According to DFT-r2SCAN, GaSc2F9 (space group P-3m1) (remark: has imaginary modes) has a wavenumber of the most imaginary phonon mode of -36 cm⁻¹, a largest phonon frequency in the Brillouin zone of 689 cm⁻¹ and a highest zone-center longitudinal optical phonon frequency of 686 cm⁻¹. At the DFT-HSE06 level, the Cu 2p3/2 core level of orthorhombic CuGeO3 (space group Pmma) shows an E_B referred to the valence-band maximum (VBM) of 929.28 eV. According to DFT-r2SCAN, Cr2MnNa2Se6 (space group C2/m) (temperature: 300 K) has a lattice thermal conductivity of 3.3 W m⁻¹ K⁻¹, an isotope-pure lattice thermal conductivity (LTC) of 3.3 W m⁻¹ K⁻¹, a κ_L at 100 nm grain size of 2.6 W m⁻¹ K⁻¹, a phonon thermal diffusivity D_ph of 1.9 mm²/s, a heat capacity at constant volume (C_v) of 1.76 MJ/(m³ K) and an anharmonic phonon linewidth as a percentage of phonon frequency (weighted by heat capacity) of 1.8. At the r2SCAN+rVV10 level, ε-indium monoselenide (temperature: 300 K) shows a lattice thermal conductivity along the a axis of 12 W m⁻¹ K⁻¹, a lattice thermal conductivity along [010] of 12 W m⁻¹ K⁻¹ and a κ_L,c of 1.5 W m⁻¹ K⁻¹. Experiment gives InSe (R3m) a thermal conductivity of 8.5 W/(m K) (in the basal plane, 295 K, beam-offset time-domain thermoreflectance) and a thermal conductivity of 0.76 W/(m K) (along c, 295 K, time-domain thermoreflectance). According to DFT-r2SCAN, La4Si2O7S3 (space group I41/amd) (temperature: 600 K) has an ω at 50% κ_ph accumulation of 46 cm⁻¹ and an ω at 90% κ_ph accumulation of 198 cm⁻¹. At the DFT-r2SCAN level, ZrLaO2N (space group Pnma) (temperature: 600 K) shows a κ_L ∥ a (within one 100 nm grain) of 1.7 W m⁻¹ K⁻¹, a b-axis lattice thermal conductivity of a single 100 nm grain of 2.2 W m⁻¹ K⁻¹ and a c-axis lattice thermal conductivity of a single 100 nm grain of 1.8 W m⁻¹ K⁻¹. At the HSE06+SOC level, holes in Li4(BH4)(NH2)3 (space group I213) (remark: The holes are so heavy that they may hop rather than move in bands, which the calculation assumes) shows a Seebeck coefficient at 900 K and a carrier concentration of 1e+18 cm⁻³ of 850 uV/K, a Seebeck coefficient at 900 K and a carrier concentration of 1e+19 cm⁻³ of 652 uV/K, a Seebeck coefficient at 900 K and a carrier concentration of 1e+20 cm⁻³ of 453 uV/K and a Seebeck coefficient at 900 K and a carrier concentration of 1e+21 cm⁻³ of 256 uV/K. At the r2SCAN+rVV10 level, Tl2Se3 (space group C2/c) shows a shortest Se–Se bond length of 2.39 Å and a Tl–Se nearest-neighbor distance of 3.09 Å. At the DFT-r2SCAN level, YB (space group R-3m) shows a T_c (μ* = 0.10) of 5.9 K and a T_c (μ* = 0.16) of 2.8 K. At the DFT-r2SCAN level, CaUO4 (space group R-3m) shows a volume per atom of 12.7 Å³/atom. At the r2SCAN+SOC level, holes in Cs2UO4 (space group I4/mmm) shows a maximum S²σ/τ at room temperature of 4.8 ×10¹⁰ W/(m K² s), a maximum S²σ/τ at 600 K of 16 ×10¹⁰ W/(m K² s) and a maximum S²σ/τ at 900 K of 30 ×10¹⁰ W/(m K² s). According to DFT-r2SCAN, Ca2PF (space group Pmmn) has a mass-specific isochoric heat capacity at 298 K of 0.699 kJ/(kg K).